Calculated properties

crystal & space group & system & functional & result & observed \\
\hline
ordered ScGa$_{0.5}$Al$_{0.5}$O$_3$ & #146 & using the Sc$_2$InAlO$_6$ cell parameters & PBE & stiffness matrix element C33 168.3 GPa; stiffness matrix element C44 38.94 GPa; VRH Poisson's ratio 0.283; longitudinal sound velocity v$_l$ (polycrystalline) 6.454 km/s; shear sound speed (polycrystalline) 3.550 km/s; Debye temperature from elastic constants 523.7 K & - \\
WMoAgAl$_5$ & #123 & - & LDA & stiffness matrix element C33 298.6 GPa; stiffness matrix element C44 95.10 GPa; VRH Poisson's ratio 0.252; longitudinal sound velocity v$_l$ (polycrystalline) 6.308 km/s; shear sound speed (polycrystalline) 3.635 km/s; Debye temperature from elastic constants 487.8 K & - \\
ordered CsI$_{0.5}$Br$_{0.5}$ & #123 & - & PBE & stiffness matrix element C33 23.87 GPa; stiffness matrix element C44 3.69 GPa & - \\
β-gallium monosulfide & - & - & PBE+D3(BJ) & stiffness matrix element C33 39.72 GPa; stiffness matrix element C44 9.95 GPa; VRH Poisson's ratio 0.247 & C33 = 36.4 GPa (β, neutron scattering), C44 = 9.96 GPa \\
ordered AlP$_{0.25}$As$_{0.5}$Sb$_{0.25}$ & #156 & - & PBE & stiffness matrix element C33 136.9 GPa; stiffness matrix element C44 29.61 GPa; VRH Poisson's ratio 0.261; calculated Vickers hardness (empirical relation) 5.509 GPa; longitudinal sound velocity v$_l$ (polycrystalline) 5.681 km/s; shear sound speed (polycrystalline) 3.231 km/s & - \\
2H-tungsten(IV) telluride & - & - & rev-vdW-DF2 & stiffness matrix element C33 46.99 GPa; stiffness matrix element C44 21.21 GPa; VRH Poisson's ratio 0.177 & - \\
LiBiO3 & R-3c & - & PBEsol & stiffness matrix element C33 165.8 GPa; stiffness matrix element C44 78.85 GPa & - \\
LiRuN & P63mc & - & PBE & stiffness matrix element C33 84.68 GPa; stiffness matrix element C44 19.49 GPa; VRH Poisson's ratio 0.356; longitudinal sound velocity v$_l$ (polycrystalline) 5.199 km/s; shear sound speed (polycrystalline) 2.455 km/s; Debye temperature from elastic constants 352.1 K & - \\
hcp scandium & - & - & PBE & stiffness matrix element C33 100.4 GPa; stiffness matrix element C44 29.97 GPa; VRH Poisson's ratio 0.254; longitudinal sound velocity v$_l$ (polycrystalline) 5.654 km/s; shear sound speed (polycrystalline) 3.246 km/s; Debye temperature from elastic constants 368.9 K & C33 = 105.1 GPa (α, close-packed hexagonal, single crystal, 300 K), C44 = 27.7 GPa (hcp, single crystal, 298 K), Poisson's ratio = 0.279 (α), longitudinal speed of sound = 5.57 km/s (polycrystal, transducer transit time), transverse speed of sound = 3.07 km/s, Debye temperature = 359 K (low temperature) \\
Ga$_3$NAs$_2$ & #156 & - & PBE & stiffness matrix element C33 162.2 GPa; stiffness matrix element C44 37.44 GPa & - \\
trigonal tellurium & - & - & r2SCAN & stiffness matrix element C33 60.25 GPa; stiffness matrix element C44 23.95 GPa; VRH Poisson's ratio 0.218; longitudinal sound velocity v$_l$ (polycrystalline) 2.320 km/s; shear sound speed (polycrystalline) 1.393 km/s; Debye temperature from elastic constants 138.7 K & C33 = 72.2 GPa (trigonal, single crystal), C44 = 31.4 GPa (trigonal, single crystal), Poisson's ratio = 0.33 (hexagonal), longitudinal speed of sound = 2610 m/s (hexagonal, 293 K), transverse speed of sound = 1.41 km/s (polycrystal, 98% dense, ultrasonic pulse-echo), Debye temperature = 153 K (trigonal) \\
Cs$_2$PdC$_2$ & #164 & - & r2SCAN & stiffness matrix element C33 205.7 GPa; stiffness matrix element C44 4.16 GPa; VRH Poisson's ratio 0.328 & - \\
PbSiC$_2$ & #156 & - & PBEsol & stiffness matrix element C33 363.1 GPa; stiffness matrix element C44 70.87 GPa & - \\
sellaite (magnesium difluoride) & - & - & PBEsol & stiffness matrix element C33 201.2 GPa; stiffness matrix element C44 53.41 GPa & C33 = 199 GPa (tetragonal, single crystal, 298 K), C44 = 56.5 GPa (single crystal) \\
ordered Sc$_{0.5}$Al$_{0.5}$N & #156 & - & PBE & stiffness matrix element C33 196.5 GPa; stiffness matrix element C44 67.25 GPa & - \\
CaPbC$_2$O$_6$ & #148 & - & PBEsol & stiffness matrix element C33 73.32 GPa; stiffness matrix element C44 28.23 GPa; VRH Poisson's ratio 0.346; longitudinal sound velocity v$_l$ (polycrystalline) 4.883 km/s; shear sound speed (polycrystalline) 2.367 km/s; Debye temperature from elastic constants 334.0 K & - \\
ordered Mg$_{0.5}$Cd$_{0.25}$Zn$_{0.25}$O & #123 & - & LDA & stiffness matrix element C33 298.0 GPa; stiffness matrix element C44 90.32 GPa; VRH Poisson's ratio 0.280; longitudinal sound velocity v$_l$ (polycrystalline) 7.168 km/s; shear sound speed (polycrystalline) 3.965 km/s; Debye temperature from elastic constants 604.7 K & - \\
MgAlCH & #123 & - & RPBE & stiffness matrix element C33 235.3 GPa; stiffness matrix element C44 72.75 GPa & - \\
Al$_3$PAsSb & #156 & - & PBE & stiffness matrix element C33 130.6 GPa; stiffness matrix element C44 32.28 GPa; VRH Poisson's ratio 0.256; calculated Vickers hardness (empirical relation) 5.575 GPa; longitudinal sound velocity v$_l$ (polycrystalline) 5.703 km/s; shear sound speed (polycrystalline) 3.267 km/s & - \\
wurtzite CdS & P63mc & - & LDA & stiffness matrix element C33 101.7 GPa; stiffness matrix element C44 15.47 GPa; VRH Poisson's ratio 0.372; longitudinal sound velocity v$_l$ (polycrystalline) 4.238 km/s; shear sound speed (polycrystalline) 1.913 km/s; Debye temperature from elastic constants 221.4 K & C33 = 93.6 GPa (hexagonal, single crystal, constant electric field), C44 = 14.7 GPa (hexagonal, single crystal, 293 K, ultrasonic), Poisson's ratio = 0.38, longitudinal speed of sound = 4.25 km/s (single crystal, low temperature, resonant Brillouin scattering), transverse speed of sound = 1800 m/s (hexagonal, point group 6mm, single crystal, shear mode), Debye temperature = 219.32 K (wurtzite, from elastic constants) \\
Bi2S3 & R-3m & - & PBE+D3(BJ) & stiffness matrix element C33 41.25 GPa; stiffness matrix element C44 24.00 GPa; VRH Poisson's ratio 0.238 & - \\
Cd$_2$ZnS$_2$Se & #156 & - & PBE & stiffness matrix element C33 98.71 GPa; stiffness matrix element C44 15.85 GPa; VRH Poisson's ratio 0.343; longitudinal sound velocity v$_l$ (polycrystalline) 4.048 km/s; shear sound speed (polycrystalline) 1.978 km/s; Debye temperature from elastic constants 225.6 K & - \\
Cd$_2$HgS$_3$ & #156 & - & r2SCAN & stiffness matrix element C33 91.89 GPa; stiffness matrix element C44 14.06 GPa; VRH Poisson's ratio 0.375; longitudinal sound velocity v$_l$ (polycrystalline) 3.810 km/s; shear sound speed (polycrystalline) 1.705 km/s; Debye temperature from elastic constants 194.0 K & - \\
ordered Sn$_{0.5}$Si$_{0.5}$O$_2$ & #109 & - & LDA & stiffness matrix element C33 595.8 GPa; stiffness matrix element C44 123.2 GPa; VRH Poisson's ratio 0.308; longitudinal sound velocity v$_l$ (polycrystalline) 7.931 km/s; shear sound speed (polycrystalline) 4.180 km/s; Debye temperature from elastic constants 649.9 K & - \\